Calculated properties

Compound; Symmetry; Case; Functional; Remark; Result; experiment
alpha-SrSiO3; C2/c; -; r2SCANh; without LO-TO splitting; highest zone-center phonon 1162 cm⁻¹; -
monoclinic B4 Fe3 Ga1 Mg4 O16; Pm; -; r2SCAN+U; -; "shear modulus 77 GPa; Young's modulus 199 GPa"; -
triclinic Mo1 O24 Sb14; P1; -; DFT-HSE06; -; magnetic moment 0.00 μB per atom; -
orthorhombic Br3 Fe1 Tl1(012) surface; Pnma; -; r2SCAN+rVV10; -; surface energy 0.34 J/m²; -
CsCl-type CaTl(321) surface; Pm-3m; -; r2SCAN+rVV10; -; surface energy 0.84 J/m²; -
BaSr2AlO4F; I4/mcm; -; strained cells' stresses (r2SCAN); -; longitudinal modulus, as AMSET was given it 181 GPa; -
ZrSi2-type HfSi2; -; -; r2SCAN+rVV10, from the Fermi surface; -; mean plasma frequency 3.90 eV; plasma energy = 1.5 eV (Drude parameters from optical data collated by Nava et al.)
rhombohedral Ga1 P1 S1 Zn1(11-20) surface; R3m; -; r2SCAN+rVV10; -; surface energy 0.87 J/m²; -
scheelite SrWO4; I41/a; -; Boltzmann equation in r2SCAN; -; "share of the lattice thermal conductivity that is tunnelling between modes at 300 K by the Boltzmann equation in r2SCAN 8.04 %; ratio of the best direction's lattice thermal conductivity to the worst's at 300 K by the Boltzmann equation in r2SCAN 1.05; lattice thermal conductivity in r2SCAN at 300 K in the worst direction 3.02 W/(m K); mean width of the phonons, as a share of their frequency, at 300 K by the Boltzmann equation in r2SCAN 2.24 %; mean lattice thermal conductivity at 300 K by the Boltzmann equation in r2SCAN 3.12 W/(m K)"; thermal conductivity = 3 W/(m K) (single crystal, 298 K)
tetragonal Ge1 Sc2 Se1; I4_1/amd; temperature: 300; Boltzmann equation in r2SCAN; "without scattering by electrons; metallic, and in good metals electrons carry most of the heat; the lattice part leaves out scattering by electrons, so may be too high"; "mean lattice thermal conductivity in r2SCAN at 300 K 24.0 W/(m K); lattice thermal conductivity in its worst direction at 300 K by the Boltzmann equation in r2SCAN 17.85 W/(m K); ratio of the best direction's lattice thermal conductivity to the worst's at 300 K by the Boltzmann equation in r2SCAN 1.52"; -
Co3In2S2; R-3m; -; DFT-r2SCAN; -; bulk modulus 89 GPa; -
Sr-hardystonite (Sr2ZnSi2O7); -; -; DFT-r2SCAN; -; volume 13.8 Å³ per atom; -